First-principles data

DFT-PBEsol predicts that rhombohedral copper cobalt oxide (CuCo2O4) (R3m) has an average volume per atom of 9.3 A^3/atom. DFT-r2SCAN predicts that CdZnSeTe (R3m) has an average volume per atom of 28.7 A^3/atom. DFT-PBEsol predicts that Lu2IrCoC2 (Pmmm) has an average volume per atom of 14.5 A^3/atom. CHGNet 0.3.0 (machine-learned potential) gives tetragonal intermetallic MnCoPd3Ni3 (P-4m2) an average volume per atom of 13.0 A^3/atom. PBE+D3(BJ) gives tetragonal Cd2HgBr3I3 (I-4m2) an average volume per atom of 33.4 A^3/atom. rev-vdW-DF2 gives monoclinic Ge4S2SeTe (Pm) an average volume per atom of 23.7 A^3/atom. RPBE predicts that RbAgCuBr4 (P42/mmc) has an average volume per atom of 37.4 A^3/atom. PET-OMat-S (machine-learned potential) gives tetragonal GeSc2Te4 (I-4m2) an average volume per atom of 29.5 A^3/atom. DFT-PBE predicts that cubic cesium rubidium tin iodide (CsRbSnI6) (F-43m) has an average volume per atom of 47.5 A^3/atom. GFN1-xTB (tight binding) gives CuAu-ordered Ga2PAs an average volume per atom of 23.2 A^3/atom. GFN1-xTB (tight binding) gives monoclinic hafnium titanium oxide (HfTi3O8) (Cm) (remark: doubtful) an average volume per atom of 11.2 A^3/atom. DFT-r2SCAN gives BSbGaAl2As5 (R3m) an average volume per atom of 22.8 A^3/atom. DFT-PBE gives orthorhombic intermetallic K6NiBi5 (Pmmn) an average volume per atom of 41.4 A^3/atom. LAK gives tetragonal BaAg2GeS4 (I-42m) ((001) in-plane biaxial strain of +1%) an average volume per atom of 25.2 A^3/atom. In experiments on unstrained BaAg2GeS4 (I-42m), the volume is 23.36 Å³/atom (diffraction). DFT-PBEsol predicts that trigonal Na2ZnGeO4 (P-3m1) has an average volume per atom of 13.3 A^3/atom. Experimentally, Na2ZnGeO4 (Pc) has a volume of 13.26 Å³/atom (diffraction). GFN1-xTB (tight binding) predicts that monoclinic ZrSi5N8 (Pm) ((100) in-plane biaxial strain of -2.4%) has an average volume per atom of 11.7 A^3/atom. PET-OMAD-S (machine-learned potential) predicts that tetragonal intermetallic W4Mo (I4/m) has an average volume per atom of 15.6 A^3/atom. rVV10 gives hexagonal MgGeSe2 (P-6m2) an average volume per atom of 30.0 A^3/atom. DFT-PBE predicts that monoclinic lithium copper silver oxide (LiCuAg6O4) (C2) ((010) in-plane biaxial strain of +1%) has an average volume per atom of 14.9 A^3/atom. revPBE gives monoclinic ZrHfCN (Cm) an average volume per atom of 12.6 A^3/atom. PBE+D4 gives orthorhombic AlBP2 (Amm2) an average volume per atom of 18.4 A^3/atom. DFT-PBEsol gives orthorhombic GaBAsSb (Pmm2) an average volume per atom of 20.3 A^3/atom. DFT (LDA) predicts that hexagonal indium gallium selenide (InGaSe2) (P63mc) has an average volume per atom of 25.6 A^3/atom. SCAN gives tetragonal lanthanum bismuth aluminum oxide (LaBiAl2O6) (I-42m) (at 1.5 GPa) an average volume per atom of 10.7 A^3/atom.